[r2SCAN] gallium(III) antimonide (GaSb): volume = 28.9 Å³ per atom
[PBE] As1 Co1 Pd1 [Pnma, #62]: volume = 13.9 Å³ per atom
[PET-MAD-S 1.6 (machine-learned potential)] B2 rhodium aluminide [Pm-3m, #221]: volume = 13.2 Å³ per atom
[PBE+D3(BJ)] stibnite diantimony trisulfide [Pnma, #62]: volume = 23.4 Å³ per atom [experiment: volume = 24.22 Å³/atom (128 K, diffraction)]
[MACE-MPA-0 (machine-learned potential)] Al2 Ga1 O6 Y1 [R32, #155]: volume = 10.0 Å³ per atom
[MACE-MPA-0 (machine-learned potential)] luzonite Al0.25Ga0.75As: volume = 23.6 Å³ per atom
[SevenNet-l3i5 (machine-learned potential)] Nb1 O4 Ti1 [Cmmm, #65]: volume = 11.5 Å³ per atom
[PBEsol] hcp metallic silver [P6_3/mmc, #194]: volume = 16.7 Å³ per atom [experiment: volume = 17.81 Å³/atom (diffraction)]
[PBEsol] Al4 As5 Ga2 In2 N3 [Pm, #6]: volume = 18.5 Å³ per atom
[PBEsol] Al2 Bi1 Ga2 Sb3 [Pmm2, #25]: volume = 29.6 Å³ per atom
[LDA] ordered Sn0.5Si0.5 [Cmc2_1, #36]: volume = 25.9 Å³ per atom
[PBE] 2H-carborundum [P6_3mc, #186]: volume = 10.5 Å³ per atom [experiment: volume = 10.34 Å³/atom (diffraction)]
[PBE] Ge1 O10 Sn1 W2 [Pm, #6]: volume = 18.1 Å³ per atom
[PBE+D3(BJ)] Mo2S3Se [P2/m]: volume = 17.9 Å³ per atom
[CHGNet 0.3.0 (machine-learned potential)] β-Ga2O3 [C2/m]: volume = 11.0 Å³ per atom [experiment: volume = 10.44 Å³/atom (273 K, diffraction)]
[SevenNet-0 (machine-learned potential)] CuAu-ordered Ga2PAs [P-4m2]: volume = 22.1 Å³ per atom
[PBE+D3(BJ)] As3 Sn4 [R-3m, #166]: volume = 25.3 Å³ per atom [experiment: volume = 24.76 Å³/atom (diffraction)]
[SevenNet-l3i5 (machine-learned potential)] IrCS4 [P21/c]: volume = 18.8 Å³ per atom
[r2SCAN] Ag1 Li1 S1 [I4/mmm, #139]: volume = 22.6 Å³ per atom
[MACE-MPA-0 (machine-learned potential)] PtCoO2 [R-3m]: volume = 10.9 Å³ per atom
[PET-OMat-S (machine-learned potential)] Al2 Ru3 Si1 W3 [P-6, #174]: volume = 14.7 Å³ per atom
[PET-MAD-S 1.6 (machine-learned potential)] Ag1 Br1 Cl5 In1 Rb2 [I4mm, #107]: volume = 29.0 Å³ per atom
[PET-MAD-S 1.6 (machine-learned potential)] Ca3Ag3SbP2 [P-62m]: volume = 21.6 Å³ per atom
[PBEsol] B3 Ga1 P2 Sb2 [Cmm2, #35]: volume = 16.6 Å³ per atom